DFT results

[r2SCAN+rVV10] PdCs2Br4Cl2 (space group I4/mmm): cell volume per atom = 31 Å³ per atom
[DFT (r2SCAN)] La2YAu3 (space group Cmmm): cell volume per atom = 25 Å³ per atom
[r2SCAN+rVV10] PdC10N2H10I2 (space group C2/m): cell volume per atom = 13 Å³ per atom [experiment: volume = 13.68 Å³/atom (293 K, diffraction)]
[r2SCAN+rVV10] SrBaSb (space group P4/nmm): cell volume per atom = 40 Å³ per atom
[DFT (r2SCAN)] LaHPo (space group P-6m2): cell volume per atom = 24 Å³ per atom
[DFT (r2SCAN)] IrNb (space group Pmma): cell volume per atom = 16 Å³ per atom [experiment: IrNb (P4/mmm): volume = 15.68 Å³/atom (diffraction)]
[DFT (r2SCAN)] Zr2CBi (space group R3m): cell volume per atom = 19 Å³ per atom
[DFT (r2SCAN)] AgCo4Hf (space group F-43m): cell volume per atom = 13 Å³ per atom
[r2SCAN+rVV10] ZnSrBaTe3 (space group Pnma): cell volume per atom = 34 Å³ per atom
[DFT (r2SCAN)] YMnIr (space group Imma): cell volume per atom = 18 Å³ per atom
[DFT (r2SCAN)] FeNi2 (space group C2/m): cell volume per atom = 11 Å³ per atom
[DFT (r2SCAN)] Sn3ZnPt2Ca2 (space group Cm): cell volume per atom = 22 Å³ per atom
[DFT (r2SCAN)] CoCa2Ge2 (space group C2/m): cell volume per atom = 21 Å³ per atom
[r2SCAN+rVV10] LiHgInBr4 (space group C2/m): cell volume per atom = 33 Å³ per atom
[r2SCAN+rVV10] Ba3RhZn (space group Pmmn): cell volume per atom = 37 Å³ per atom
[DFT (r2SCAN)] CuPt4La2Sb3 (space group P-4m2): cell volume per atom = 22 Å³ per atom
[DFT (r2SCAN)] ZnPt8La3 (space group R3m): cell volume per atom = 19 Å³ per atom
[DFT (r2SCAN)] NiHf6As2 (space group P-62m): cell volume per atom = 19 Å³ per atom
[DFT (r2SCAN)] MnTa5 (space group P4/mmm): cell volume per atom = 17 Å³ per atom
[DFT (r2SCAN)] GaInZnPd (space group I4mm): cell volume per atom = 18 Å³ per atom
[r2SCAN+rVV10] EuPb2S3 (space group P-3m1): cell volume per atom = 26 Å³ per atom
[DFT (r2SCAN)] Ta3Mn8Al (space group P3m1): cell volume per atom = 14 Å³ per atom
[r2SCAN+rVV10] Gd6CoTe2 (space group P-62m): cell volume per atom = 27 Å³ per atom
[r2SCAN+rVV10] Na2MgSn2Se6 (space group C2/m): cell volume per atom = 25 Å³ per atom
[DFT (r2SCAN)] ZrPdBi2O6 (space group C2): cell volume per atom = 14 Å³ per atom
[DFT (r2SCAN)] MgLaON (space group Pca21): cell volume per atom = 16 Å³ per atom
[r2SCAN+rVV10] LaCuMgTe3 (space group P21/m): cell volume per atom = 28 Å³ per atom
[DFT (r2SCAN)] Ba3CuOs2O9 (space group C2/m): cell volume per atom = 13 Å³ per atom
[DFT (r2SCAN)] Cr3SrK2H12 (space group R-3m): cell volume per atom = 12 Å³ per atom
[DFT (r2SCAN)] Co3SrSi2 (space group P6/mmm): cell volume per atom = 14 Å³ per atom
[DFT (r2SCAN)] RhMnSi (space group Ima2): cell volume per atom = 14 Å³ per atom
[r2SCAN+rVV10] C19H14N4OS (space group P-1): cell volume per atom = 10 Å³ per atom